Calculated properties

Ba3P4 (Fdd2, #43) / PET-OMAD-S+D3(BJ) (machine-learned potential) / heat of formation -1.02 eV per atom
BaSrZr2O6 (R3m, #160) / MACE-MPA-0 (machine-learned potential) / heat of formation -3.37 eV per atom
Ag3In3PbSb (Pm, #6) / r2SCAN / heat of formation 0.03 eV per atom
Pd2SbHg (Fm-3m, #225) / PBEsol (remark: doubtful: it includes the strain energy of another functional's geometry) / heat of formation -0.25 eV per atom
SnSi3O8 (C2) / r2SCAN (remark: doubtful: it includes the strain energy of another functional's geometry) / heat of formation -2.65 eV per atom
TiAl3C3 (P63/mmc, #194) / PBEsol / heat of formation -0.29 eV per atom
CdZnSSe (R3m) / r2SCAN (remark: doubtful: it includes the strain energy of another functional's geometry) / heat of formation -0.78 eV per atom
PtCrO2 (C2/m, #12) / LDA (remark: doubtful: it includes the strain energy of another functional's geometry) / heat of formation -1.64 eV per atom
Mg5Cd2O7 (R-3m) / optB88-vdW (remark: doubtful: it includes the strain energy of another functional's geometry) / heat of formation -2.52 eV per atom
CoPt3Ni2Si3 (P3m1) / MACE-MPA-0 (machine-learned potential) / heat of formation -0.38 eV per atom
Cd2SeTe (R3m) / r2SCAN / heat of formation -0.64 eV per atom
SiO2 (P6222, #180) / PBE (remark: doubtful: it includes the strain energy of another functional's geometry) / heat of formation -2.79 eV per atom; vs experiment: SiO2 (amorphous): formation enthalpy -903.49 kJ/mol (298.15 K)
TiWGe2Si2 (C2, #5) / MACE-MPA-0 (machine-learned potential) / heat of formation -0.29 eV per atom
NiMo (Pm-3m, #221) / vdW-DF-cx / heat of formation 0.27 eV per atom
Ca2MgH4Sb2O10 (P-1) / LDA (remark: doubtful: it includes the strain energy of another functional's geometry) / heat of formation -2.07 eV per atom
ZrMo3Si4 (Pmm2, #25) / PBE (remark: doubtful: it includes the strain energy of another functional's geometry) / heat of formation -0.25 eV per atom
Ni3MgO4 (Pm-3n, #223) / r2SCAN / heat of formation -1.48 eV per atom
Sr2SbTaO6 (P4/mmm) / PBE / heat of formation -2.41 eV per atom
CoPt2NiSi2 (R-3m, #166) / r2SCAN (remark: doubtful: it includes the strain energy of another functional's geometry) / heat of formation -0.24 eV per atom
Sc5InN6 (C2/m) / PET-MAD-S 1.6+D3(BJ) (machine-learned potential) / heat of formation -1.92 eV per atom
LuSc2N3 (P-3m1, #164) / PET-OMat-S (machine-learned potential) / heat of formation -1.94 eV per atom
NbMoN2 (P-3m1) / PBEsol / heat of formation -0.90 eV per atom
Ti5NbO10 (Amm2, #38) / r2SCAN / heat of formation -3.07 eV per atom
TiSSe (R3m, #160) / LDA / heat of formation -1.19 eV per atom
PbSi5Ge6 (C2, #5) / PBEsol / heat of formation 0.09 eV per atom
Lu4CoGa6Al6 (Im-3m, #229) / PBE / heat of formation -0.48 eV per atom
Ge2Ga2Te5 (P-3m1, #164) / PET-OMat-S (machine-learned potential) (remark: doubtful: it includes the strain energy of another functional's geometry) / heat of formation -0.13 eV per atom
PbCd5Se6 (P3m1, #156) / revPBE (remark: doubtful: it includes the strain energy of another functional's geometry) / heat of formation -0.59 eV per atom
wurtzite ZnTe / SevenNet-0 (machine-learned potential) / heat of formation -0.49 eV per atom; vs experiment: ZnTe (F-43m): formation enthalpy -0.609 eV/atom (298 K)
L10 TiGa / PBE / heat of formation -0.47 eV per atom
CrMoN2 (R-3m, #166) / PBE (remark: not the ground state; doubtful: it includes the strain energy of another functional's geometry) / heat of formation -0.36 eV per atom
alpha-SnO (P4/nmm) / SevenNet-l3i5 (machine-learned potential) (remark: doubtful: it includes the strain energy of another functional's geometry) / heat of formation -1.27 eV per atom; vs experiment: formation enthalpy -285.8 kJ/mol, or -1.481 eV/atom (298 K, Barin thermochemical tables)